## CdCa₂GeO₅ [Pmm2, orthorhombic], +3% shear deformation between [100] and [001]
PBE results
average nearest-neighbor distance: 1.991 Å
shortest bond length from Cd to its first coordination sphere: 2.103 Å
distance from Cd to its farthest first-shell neighbor: 2.170 Å

## CoSnN2 [P3m1]
BLYP results
DOS near EF (about ±0.2 eV): 0.477 states/eV per atom
Fermi velocity averaged over the Fermi surface: 3.129 10⁵ m/s
spin polarisation near the Fermi level: -20.05 %
maximum atom-resolved spin moment: 1.751 μB

## In₂Li [P3̄m1, trigonal]
PBEsol results
Fermi velocity averaged over the Fermi surface: 9.664 10⁵ m/s

## W2S3Se, sheet, +4% uniaxial strain along a shortest lattice vector
PBE results
remark: doubtful
E_vac − E_VBM: 5.3 eV

## rock-salt YAs [Fm-3m]
PBE results
remark: without LO-TO splitting
highest-frequency Γ mode without LO–TO splitting: 177 cm⁻¹

## ordered W₀.₅Mo₀.₅O₃ [Pc, monoclinic], +3.6% shear deformation between [001] and [010]
r2SCAN results
strain energy per atom: 1.966 meV atom⁻¹
shearing stress: 1.287 GPa

## Zr3Al3C5 [P63/mmc]
PBEsol results
DOS near EF (about ±0.4 eV): 0.094 states/eV per atom

## Al₃P₂As [P3m1, trigonal], -0.75% strain applied along the [0001] axis
GW (G₀W₀@PBE) results
computed minimum direct band gap: 3.108 eV

## Zn₃CuO₄ [P3m1, trigonal]
PBE results
magnetization M: 0.0 μB/atom

## Ag5PS4I2 [Amm2]
HSE06@PBE results
computed minimum direct band gap: 2.432 eV

## NbHfSe₄, two-dimensional crystal, +0.5% in-plane uniaxial strain perpendicular to the shortest lattice vector
PBEsol results
remark: doubtful
DOS near EF (about ±0.2 eV): 0.429 states/eV per atom

## antimony(III) oxide [Fdd2, orthorhombic]
GLLB-SC results
computed minimum direct band gap: 5.127 eV
measured: Sb2O3 (orthorhombic, Pccn): optical gap 3.3 eV

## tetragonal ZrOS [P4/nmm]
PBEsol results
remark: doubtful
average ε∞: 10.51
static refractive index n(0) averaged over directions: 3.241

## TiYSc2O6 [R32]
SevenNet-l3i5+D3(BJ) (machine-learned potential) results
remark: without LO-TO splitting
highest-frequency Γ mode without LO–TO splitting: 634 cm⁻¹

## SnSrS₃ [Pnma, orthorhombic], +3% strain applied along the [100] axis
PBEsol results
volume: 22 Å3/atom

## RhLaAs [I4₁md, tetragonal], -1.5% strain applied along the [110] axis
r2SCAN results
volume: 22 Å3/atom
measured: unstrained RhLaAs (I41md): volume 21.84 Å³/atom (diffraction)

## AlGaIn₂Sb₄ [R3m, rhombohedral]
PET-MAD-S 1.6 (machine-learned potential) results
C44: 20.90 GPa
Hill-averaged Poisson ratio: 0.282
calculated Vickers hardness (empirical relation): 3.476 GPa
longitudinal wave velocity of the polycrystalline aggregate: 3.794 km s⁻¹
vt (polycrystal): 2.091 km s⁻¹
Debye temperature ΘD from the average sound velocity: 218.4 K

## ReSTe [P6₃mc, hexagonal]
PBE+D3(BJ) results
ΔEf: -0.1 eV atom⁻¹

## SiGe [C2/m]
PBEsol results
vt (polycrystal): 3.792 km s⁻¹
Debye temperature ΘD from the average sound velocity: 450.6 K

## CoSr₂O₂I₂, two-dimensional crystal
PBE results
workfunction: 4.4 eV

## MnP-type PtGe [Pnma]
PBEsol results
DOS near EF (about ±0.4 eV): 0.269 states/eV per atom

## Sn2GeSi [P-4m2]
PET-OMat-S (machine-learned potential) results
bulk elastic modulus: 48 GPa

## ordered ZnS₀.₂₅Se₀.₇₅ [Pmm2, orthorhombic]
LDA results
computed band gap Eg: 0.0 eV

## cadmium(II) chloride [R3̄m, rhombohedral]
PET-MAD-S 1.6+D3(BJ) (machine-learned potential) results
volume: 25 Å3/atom
measured: volume 24.94 Å³/atom (diffraction)